We ran RPBE on cubic Fe (elemental iron) (Im-3m, #229) (initial structure: BCC) and found that its magnetization M is 2.31 μB/atom. Experimentally, it has a saturation moment per atom of 2.2 μB (bcc).

We ran GGA-PBE on NbMn (Cmmm) and found that its magnetization M is 0.41 μB/atom.

We ran PBE+U on Sr2CuCrF10 (P-1) and found that its magnetization M is 0.21 μB/atom.

When tetragonal MnLa2Ba2O6 (I4/mmm, #139) (-0.5% [110] uniaxial strain) is calculated with GGA-PBEsol, the magnetization M is 0.36 μB/atom.

We ran GGA-PBEsol on B2 CoFe (Pm-3m) and found that its magnetization M is 2.24 μB/atom. In experiments on it, the saturation moment per atom is 2.4 μB (nearly complete atomic order).

We ran optB86b-vdW on Bh PtCo (in the unit cell of CoAg) and found that its magnetization M is 1.10 μB/atom. Measurements on unstrained PtCo (tetragonal, P4/mmm) find a saturation moment per atom of 1.18 μB.

We ran WC on Mn4Zn3Pd (Im-3m) and found that its magnetization M is 0.00 μB/atom.

When CrTiCN (Cm) (+1% biaxial strain in the (001) plane) is calculated with GGA-PBEsol, the magnetization M is 0.00 μB/atom.

When orthorhombic Fe5MgO8 (Imm2, #44) is calculated with r2SCAN meta-GGA, the magnetization M is 0.31 μB/atom.

We ran r²SCAN+rVV10 on hexagonal ReWSe4 (P-6m2, #187) and found that its magnetization M is 0.16 μB/atom.

When VPtTe4 (P2/m) (+2% biaxial strain in the (001) plane) is calculated with DFT-LDA, the magnetization M is 0.26 μB/atom.

When orthorhombic Fe2BaP2I2 (Immm, #71) (AFM stacking of FM (001) layers) is calculated with GGA-PBE, the magnetization M is 0.00 μB/atom.

When trigonal InCuAgCo3 (P3m1, #156) is calculated with GGA-PBE, the magnetization M is 0.64 μB/atom.

When orthorhombic CrCdMgO4 (Imma, #74) is calculated with r2SCAN meta-GGA, the magnetization M is 0.29 μB/atom.

We ran r2SCAN meta-GGA on 2H-silver nickel oxide (P63/mmc, #194) (in the unit cell of AuNiO2) and found that its magnetization M is 0.25 μB/atom.

We ran GGA-PBE on trigonal CrTiN2 (P3m1, #156) ([0001] axis strained by +1.5%, remaining dimensions unchanged) and found that its magnetization M is 0.57 μB/atom.